Computed values

Compound & Symmetry & Method & Electron-phonon coupling strength & expt. \\
\hline
Be2 Rh3 & I4/mmm & linear response in r2SCAN & 0.51 & - \\
ordered CuTe$_{0.5}$Se$_{0.5}$ & P4mm & linear response in PBEsol & 0.47 & - \\
cubic TaC & - & linear response in PBEsol & 0.76 & electron–phonon coupling constant = 0.62 \\
trigonal BaSi$_2$ & - & linear response in PBEsol & 0.40 & - \\
In2 Mg1 Tl1 & P4/mmm & linear response in PBEsol & 0.71 & - \\
Hg2 In2 Sr1 & I4/mmm & linear response in r2SCAN & 0.61 & - \\
H1 Ru1 & Fm$\bar{3}$m & linear response in PBEsol & 0.51 & - \\
ordered Li$_2$BeGe$_{0.5}$Si$_{0.5}$ & P$\bar{6}$m2 & linear response in PBEsol & 0.23 & - \\
LiGa3 & Pm-3m & linear response in PBEsol & 0.68 & - \\
Ag1 Au4 Sr1 & F$\bar{4}$3m & linear response in PBEsol & 0.35 & - \\
C1 Mo2 & P$\bar{3}$1m & linear response in PBEsol & 0.84 & C1 Mo2 (Pbcn): electron–phonon coupling constant = 0.51 (polycrystal, by McMillan's formula, inverted McMillan formula) \\
Cu1 Nb4 Ti1 & P4/nmm & linear response in r2SCAN & 1.18 & - \\
HfSb2 & P4/nmm & linear response in PBEsol & 0.54 & - \\
L10 NiZn & - & linear response in PBEsol & 0.12 & - \\
Au1 Ge1 Li1 & F$\bar{4}$3m & linear response in PBEsol & 0.70 & - \\
Cu1 Lu1 & Pm$\bar{3}$m & linear response in PBEsol & 0.30 & - \\